First-principles data

Calculations on Ni<sub>3</sub>Pt in P2/m, no. 10 with PBE yield a net spin moment of 0.5 μB per atom. As measured, Ni0.75Pt0.25 (alloy) has a saturation moment per atom of 0.44 μB.
Calculations on CuCo<sub>5</sub> in P-62m, no. 189 with RPBE yield a net spin moment of 1.3 μB per atom.
Calculations on Ag3Ti3CrO8 in R-3m with r2SCAN yield a net spin moment of 0.2 μB per atom.
With PW91, we obtain for rutile MoO2 in P42/mnm a net spin moment of 0.6 μB per atom.
With LDA, we obtain for MnBiO<sub>3</sub> in R3, no. 146 (remark: not the ground state) a net spin moment of 0.2 μB per atom. In experiments on MnBiO3 (monoclinic distorted perovskite, C2/c), the saturation moment per atom is 0.72 μB (ceramic, 5 K, magnetometry).
Calculations on InCuCo<sub>2</sub> in P3m1, no. 156 (in the Co<sub>2</sub>CuAl lattice) with PBEsol yield a net spin moment of 0.7 μB per atom.
Calculations on Na2Mn2AsSb in P4mm (+2.4% uniaxial strain along [110]) with PBE0 yield a net spin moment of 0.0 μB per atom.
With r2SCAN, we obtain for Sn<sub>2</sub>VLaO<sub>7</sub> in Cmme, no. 67 a net spin moment of 0.0 μB per atom.
With PBE, we obtain for Ni<sub>3</sub>PtCo<sub>2</sub>Fe<sub>2</sub> in P4mm, no. 99 a net spin moment of 1.4 μB per atom.
With revPBE, we obtain for Mn3Sn in P63/mmc a net spin moment of 1.2 μB per atom.
With LDA, we obtain for RuTiSrBaO<sub>6</sub> in P4mm, no. 99 (under biaxial strain of -2.25% in the (110) plane) (remark: doubtful) a net spin moment of 0.0 μB per atom.
Calculations on Cr<sub>2</sub>S<sub>3</sub> in R-3, no. 148 (in the Cr<sub>2</sub>Se<sub>3</sub> lattice) with LDA yield a net spin moment of 0.0 μB per atom.
With LDA, we obtain for SnMnAg<sub>2</sub> in Fm-3m, no. 225 a net spin moment of 1.0 μB per atom.
With PBEsol, we obtain for VWO4 in Cmmm (remark: not the ground state) a net spin moment of 0.3 μB per atom.
Calculations on V2O2Se in I41md (at 4.5 GPa) with WC yield a net spin moment of 0.0 μB per atom.
Calculations on Fe<sub>3</sub>Mn in P2/m, no. 10 ([001]–[010] shear strain: +1.12%) with LDA (VWN) yield a net spin moment of 1.7 μB per atom.
With PBE, we obtain for Cu2CoSnSe4 in C2 (+3% biaxial strain in the (001) plane, other dimensions held) a net spin moment of 0.0 μB per atom.
Calculations on VMnO<sub>2</sub>S<sub>2</sub> in Pm, no. 6 (at a pressure of 12 GPa) with PBEsol yield a net spin moment of 0.4 μB per atom.
Calculations on NbMn in Cmmm with PBEsol yield a net spin moment of 0.3 μB per atom.
With r2SCAN, we obtain for Mn<sub>2</sub>YGe<sub>2</sub>C in P4/mmm, no. 123 (in the ferromagnetic phase) a net spin moment of 0.8 μB per atom.
With SCAN, we obtain for Ba2FeNbO6 in P4/mmm (started as P4/mmm) (remark: not the ground state) a net spin moment of 0.5 μB per atom.
Calculations on VSnS4 in P2/m with r²SCAN+rVV10 (remark: not the ground state) yield a net spin moment of 0.0 μB per atom.
Calculations on EuIn2As2 in #194 with PBE+U yield a net spin moment of 1.4 μB per atom. Measurements on it find a saturation moment per atom of 1.38 μB (single crystal, in a saturating field, 2 K, magnetization isotherm).
With r2SCAN, we obtain for CuPdCo in P3m1, no. 156 a net spin moment of 0.7 μB per atom.
With PBE, we obtain for CrNiTi2O6 in R3 (remark: not the ground state) a net spin moment of 0.4 μB per atom.
With LDA+U, we obtain for CrSBr in Pmmn (spins alternating (010) planes) a net spin moment of 0.0 μB per atom. Experimentally, CrSBr (orthorhombic layered van der Waals, Pmmn) has a saturation moment per atom of 0.9167 μB (single crystal, in a saturating field, magnetization).
Calculations on Co<sub>6</sub>WNb in P-6m2, no. 187 (in the ferromagnetic phase) with PBE yield a net spin moment of 0.2 μB per atom.
Calculations on Al<sub>2</sub>FeCrGe<sub>2</sub> in P-4m2, no. 115 ((100) biaxial strain, ε<sub>∥</sub> = +3%, ε<sub>⊥</sub> = 0) with PBEsol yield a net spin moment of 0.5 μB per atom.
With LDA, we obtain for Co<sub>2</sub>Pd in C2/m, no. 12 a net spin moment of 1.3 μB per atom.
With r2SCAN, we obtain for Cs2HfVBr6 in P-3m1 a net spin moment of 0.1 μB per atom.
With SCAN, we obtain for YReFe2Si2 in Cmmm a net spin moment of 0.6 μB per atom.
Calculations on BiGaFe<sub>3</sub>Y in P-6m2, no. 187 with WC (remark: not the ground state) yield a net spin moment of 0.9 μB per atom.